crystal; symmetry; system; theory; remark; result; observed
InPdCoTi; P4/nmm; -; PBEsol+DMFT; -; "largest local d moment surviving at long times in the paramagnet 0.430 Bohr magnetons; largest unscreened (instantaneous) d-shell local moment 1.609 Bohr magnetons; m*/m_band 1.561"; -
Hf4GaSn; P4/mcc; 1 + 1 superlattice; r2SCAN; -; E_f -0.40 eV/atom; -
PtPdV; Pmmn; 2/2 SL; vdW-DF3-opt2; -; E_f -0.43 eV/atom; -
AuCsSe; Cmcm; -; r2SCAN; -; harmonic mean of the directional hole effective masses 0.848 m0; -
Fe6RuIr; P-6m2; 1 + 1 superlattice; LDA; -; density of states N(E) averaged over approximately E_F ± 0.4 eV 1.207 states/eV per atom; -
BaCaZn2Bi2H2; Pm; 1 + 1 superlattice; r2SCANh; -; calculated energy gap 1.20 eV; -
orthorhombic Ga2Se3; -; -; PET-MAD-S 1.6 (machine-learned potential); -; cell volume per atom 25.3 Å^3/atom; Ga2Se3 (Cc): volume = 24.56 Å³/atom (diffraction)
BiZnBaH; P3m1; -; GLLB-SC; -; CBM effective mass 0.03 m0; -
Sn2Rh3Ir3; R-3m; 2/2 SL; r2SCAN; -; density of states N(E) averaged over approximately E_F ± 0.4 eV 0.966 states/eV per atom; -
AlScN2; Pmc21; -; PBEsol; -; "strong-absorption onset (α = 10 μm⁻¹) 3.127 eV; reflectance (589 nm) 21.87 %; n(589 nm) 2.757; extinction coefficient at 589 nm 0.001; n(193 nm) 2.359; extinction coefficient at 193 nm 1.687"; -
Ru2V3Nb3; Amm2; 1/1 SL; optB88-vdW; -; calculated energy gap 0.00 eV; -
SrHgBi; P63mc; -; HSE06; doubtful; E_f -0.59 eV/atom; -
Mg2SrAsP; Cmmm; 1/1 SL; r2SCAN; -; cell volume per atom 23.5 Å^3/atom; -
AlZr2; Cmcm; -; r2SCAN-L; -; density of states N(E) averaged over approximately E_F ± 0.4 eV 0.915 states/eV per atom; -
B2 AlPd; -; -; RPA@r2SCAN; -; E_f -0.90 eV/atom; AlPd (phase not stated): formation enthalpy = -185 kJ/mol
TiTaWCo; F-43m; -; r2SCAN; -; "theoretical density 13.10 g/cm³; mean nearest-neighbour distance 2.688 Å; a-axis lattice constant 6.207 Å; average distance between W and its 8 nearest neighbours 2.688 Å"; -